DFT results

With r²SCAN, we obtain for ordered Sc0.25Al0.75N (space group Cm) a volume per atom of 11 Å3/atom.
Calculations on PdAuAgIn (space group F-43m) with PBE yield an electronic DOS in a window of about ±0.2 eV centered on the Fermi energy of 0.307 states/eV per atom and a mean Fermi velocity ⟨vF⟩ of 12.01 10⁵ m/s.
Calculations on AgNa2I3 (space group P-3m1) (+1.6% equibiaxial strain in (0001)) with LDA yield a theoretical lowest direct bandgap of 2.350 eV.
With PBEsol, we obtain for a sheet of Ga3As2N an average nearest-neighbor distance of 2.005 Å, an out-of-plane distance between the outermost atoms of 0.000 Å, an a of 6.472 Å and a mean distance between the arsenic site and the 3 closest atoms of 2.331 Å.
With rev-vdW-DF2, we obtain for TaMoSe4 (space group P-3m1) (remark: doubtful: it includes the strain energy of another functional's geometry) an E_form of -0.7 eV per atom.
With LDA, we obtain for Ir a bulk modulus B0 of 404 GPa. Experimentally, it has a bulk modulus of 383 GPa (fcc, powder, 300 K, diamond-anvil cell x-ray diffraction).
Calculations on In3GaSe3S (space group P3m1) (+1% biaxial strain in the (0001) plane) with PBE+D3(BJ) (remark: doubtful: the gap is so narrow that the bands may be inverted) yield a me* of 0.06 mₑ.
Calculations on ordered Zr0.25Ti0.75Si (space group Pm) (at 2 GPa) with PBE yield an electronic DOS in a window of about ±0.2 eV centered on the Fermi energy of 0.287 states/eV per atom.
Calculations on ZnCd2STe2 (space group Imm2) (+2% biaxial (001) strain at constant perpendicular cell length) with PET-OMat-S+D3(BJ) (machine-learned potential) yield a strain energy of 7.218 meV/atom and a mean biaxial stress (tension positive) of 1.887 GPa.
Calculations on Ni2PtCoSi4 (space group Pm) (-2% equibiaxial strain in (010)) with PET-OMat-S (machine-learned potential) yield a strain energy of 4.151 meV/atom and a mean biaxial stress (tension positive) of -2.540 GPa.
With GFN1-xTB (tight binding), we obtain for VTi4N5 (space group R-3m) (+2.25% equibiaxial strain in (11-20)) a strain energy of 9.332 meV/atom and a mean biaxial stress (tension positive) of 7.386 GPa.
Calculations on chalcopyrite SnZnSb2 with PBEsol yield an a of 6.277 Å, a lattice constant c of 12.62 Å, a ρ_calc of 5.713 g/cm^3, an average nearest-neighbor distance of 2.676 Å, a shortest center-to-vertex distance in the Sb coordination polyhedron of 2.625 Å and a longest Sb–X distance (X = first-shell neighbor) of 2.828 Å. Experimentally, it has a = 6.28, c = 12.56 Å (chalcopyrite) and a density of 5.752 g/cm³ (chalcopyrite, X-ray).
Calculations on gamma′-Fe4C (space group Pm-3m) (spin-restricted) with r²SCAN yield an electronic DOS in a window of about ±0.4 eV centered on the Fermi energy of 1.994 states/eV per atom.
Calculations on NbTaO5 (space group I4mm) (at 6 GPa) with PBEsol yield a me* of 0.38 mₑ.
Calculations on In2O2ClBr (space group Pmm2) (+2.25% shear strain between [100] and [001]) with PBE+D3(BJ) (remark: without LO-TO splitting) yield an ω_max(Γ) of 604 cm⁻¹.
Calculations on Ti5TlS8 (space group C2/m) (+2.4% equibiaxial strain in (001)) with r²SCAN yield a volume per atom of 19 Å3/atom.
Calculations on SnIn2MgO6 (space group P-6m2) with MACE-MPA-0 (machine-learned potential) yield a G_VRH of 29.51 GPa, an E_Hill of 82.67 GPa, an elastic stiffness constant C11 of 195.2 GPa, an elastic stiffness constant C12 of 171.9 GPa, an elastic stiffness constant C13 of 95.20 GPa and an elastic stiffness constant C33 of 166.5 GPa.
With BLYP, we obtain for Sr2Hg2CTe (space group P-6) a theoretical VBM–CBM gap of 0.0 eV.
Calculations on WAlB3 (space group Cm) with PBEsol yield a volume per atom of 10 Å3/atom.
Calculations on ordered Hg0.5Zn0.5Al3 (space group P4/mmm) (+2.4% equibiaxial strain in (110)) with r²SCAN (remark: doubtful) yield a strain energy of 6.498 meV/atom.
Calculations on PdFe2Ru (space group P4/mmm) with PBEsol (remark: not the ground state) yield an electronic DOS in a window of about ±0.2 eV centered on the Fermi energy of 1.540 states/eV per atom, a spin polarisation in the vicinity of the Fermi level of -28.64 % and a maximum spin magnetic moment on a single atom of 2.992 Bohr magnetons.
With rVV10, we obtain for PdSe2 (space group Pa-3) (+1.5% biaxial strain in the (001) plane) a volume per atom of 21 Å3/atom. When unstrained PdSe2 (Pbca) is measured, the volume is 21.20 Å³/atom (diffraction).
With rev-vdW-DF2, we obtain for Mg3GeO4 (space group Cm) (+3% biaxial (010) strain at constant perpendicular cell length) a theoretical VBM–CBM gap of 1.9 eV.
With vdW-DF, we obtain for In2AsN (space group P-4m2) (-3% equibiaxial strain in (001)) an electronic DOS in a window of about ±0.2 eV centered on the Fermi energy of 0.213 states/eV per atom, a mean Fermi velocity ⟨vF⟩ of 3.119 10⁵ m/s, a strain energy of 11.27 meV/atom and a mean biaxial stress (tension positive) of -2.593 GPa.